crystal  space group  case  method  remark  result  experimental value
lanthanum cobaltate  Imma  ferromagnetic  PBE  -  density of states within about 0.2 eV of the Fermi level 0.740 states/eV per atom; spin polarisation near the Fermi level -68.35 %; largest spin moment on one atom 1.167 μB  -
In2GaAs3  Imm2  +4.5% shear strain between [001] and [100]  PBE  -  mean distance to the nearest neighbour 2.544 Å; shortest distance from In to its first shell of neighbours 2.641 Å; longest distance from In to its first shell of neighbours 2.683 Å  -
Ni₆In₂BiSb  Pmm2  (100) in-plane biaxial strain of +0.5%  rSCAN  -  density of states within about 0.2 eV of the Fermi level 0.557 states/eV per atom  -
KScIrO4  I4mm  -  SevenNet-l3i5 (machine-learned potential)  -  lowest optical phonon at the zone centre (negative if imaginary) -203.9 cm⁻¹  -
Pb₅S₂Se₂Te  I4̄m2  -  r²SCAN  -  volume 35.0 Å³/atom  -
kieserite-type MgH₂SeO₅  C2/c  -  HSE06@PBE  -  computed band gap 5.43 eV  -
Cu3Sn2Sb2  Cm  -  LAK  -  density of states within about 0.2 eV of the Fermi level 0.336 states/eV per atom  -
FeCo₃  P3̄m1  ordering with P3̄m1 symmetry, 25% of pairs unlike  PBEsol  -  density of states within about 0.4 eV of the Fermi level 1.195 states/eV per atom; spin polarisation near the Fermi level -31.57 %; largest spin moment on one atom 2.182 μB; energy relative to the P-6m2 order 0.881 meV/atom  -
Ga₂Al₂N₃P  Pm  -  PBEsol  doubtful: the gap is so narrow that the bands may be inverted  hole mass (harmonic mean over directions) 0.333 m_e  -
TaWS2Se2  P3m1  -1.5% biaxial strain in the (0001) plane  rVV10  doubtful: the average over energy may be far from the value at the Fermi level itself, and can even change the other way  density of states within about 0.2 eV of the Fermi level 0.456 states/eV per atom  -
cubic cadmium difluoride  -  -  PBEsol  -  volume 13.1 Å³/atom  volume 13.03 Å³/atom (diffraction)
BaAl₄Si₃  P4/mmm  -  LDA  doubtful: it includes the strain energy of another functional's geometry  formation energy -0.13 eV/atom  -
ZrTiN₂  P6̄m2  -  PW91  -  volume 10.8 Å³/atom  -
Pb₂GaVO₆  P4/mmm  external pressure of 12 GPa  PBE  doubtful: the k-mesh, or the interpolation on it, may be too coarse  density of states within about 0.2 eV of the Fermi level 0.056 states/eV per atom  -
chalcopyrite silver indium ditelluride  -  -  HSE06  -  computed smallest direct gap 0.847 eV  smallest direct gap 1.12 eV (300 K, absorption)
ZrSSe  P3m1  -  LDA  -  volume 22.8 Å³/atom  -
Na₂AgSn  P6₃/mmc  under uniaxial strain of +0.75% in the [0001] direction  PBE  -  mean transverse strain -0.088 %  -
sigma-dinickel diphosphate  -  (001) in-plane biaxial strain of +1%  PBE+U  not the ground state  largest spin moment on one atom 1.753 μB  -
WMoO₆  Cmm2  +1.5% uniaxial deformation along [010], cell otherwise fixed  PBE  -  energy relative to the unstrained cell 1.682 meV/atom; uniaxial stress, positive in tension 2.705 GPa  -
Ga3AlN4  Pm  -  vdW-DF-C09  -  mean electron effective mass 0.21 m_e  -
AlPb₂TaO₆  Fm3̄m  -  SevenNet-0 (machine-learned potential)  -  shear modulus (Hill average) 81.31 GPa; Young's modulus (Hill average) 211.2 GPa; elastic constant C11 258.4 GPa; elastic constant C12 133.4 GPa; elastic constant C44 96.99 GPa; Poisson's ratio (Hill average) 0.299  -
Fe₃N₄  Fd3̄m  -  AM05  doubtful: it includes the strain energy of another functional's geometry  formation energy 0.09 eV/atom  -
Ta₄Nb₄As₃P₅  Pm  +1.6% uniaxial deformation along [100], cell otherwise fixed  r2SCAN+rVV10  -  density of states within about 0.4 eV of the Fermi level 0.208 states/eV per atom  -
Li₂MnVF₁₀  P1̄  -  PBE+U  -  volume 14.8 Å³/atom  -
B11 ZrAg  P4/nmm  (100) in-plane biaxial strain of -1.5%  EAM (force field)  -  lowest optical phonon at the zone centre (negative if imaginary) 114.5 cm⁻¹  -
Cd₂SSe  R3̄m  -  r²SCAN  -  formation energy -0.67 eV/atom  -
Ti₅Sn₃  P6₃/mcm  (0001) in-plane biaxial strain of +2.4%  PW91  -  density of states within about 0.4 eV of the Fermi level 0.996 states/eV per atom  -
InVO₂Se₂  P6̄m2  -  PBE+D3(BJ)  -  net magnetic moment 0.09 μB/atom  -
HfVNb₂Si₈  Imm2  -  PBEsol  -  volume 14.6 Å³/atom  -
CdZnSSe  P3m1  -  Stillinger-Weber (force field)  without LO-TO splitting  highest zone-center phonon frequency 442 cm-1  -
Cd₆SeTe₅  Cm  -  Stillinger-Weber (force field)  without LO-TO splitting  highest zone-center phonon frequency 228 cm-1  -
KBiTi₂O₆  P4/mmm  -  PBE  -  volume 12.1 Å³/atom  -